Computed values

| Compound | Symmetry | System | expt. | Method | Atomic volume [A^3/atom] |
|---|---|---|---|---|---|
| CoPt2Ni | Cm | -1.5% uniaxial strain along [100] | - | EAM (force field) | 13 |
| Al5AsSb4 | R3m, No. 160 | - | - | PBEsol | 28 |
| SnSb2Se2Te2 | R-3m | -0.8% biaxial strain in the (0001) plane | - | r2SCAN | 28 |
| Cu2InGaO4 | C2/m, No. 12 | -2% uniaxial strain along [001] | - | r2SCAN | 12 |
| HfTi3O8 | Immm, No. 71 | +1.2% biaxial strain in the (001) plane | - | PBE | 11 |
| VSiC2 | P-4m2 | - | - | PET-OMat-S (machine-learned potential) | 11 |
| orthorhombic PdS2 | Pbca, No. 61 | -1.5% biaxial strain in the (001) plane | unstrained PdS2 (Pbca): volume 18.99 Å³/atom (diffraction) | rev-vdW-DF2 | 19 |
| ZrHf3O8 | Cmmm, No. 65 | - | - | r2SCAN+rVV10 | 13 |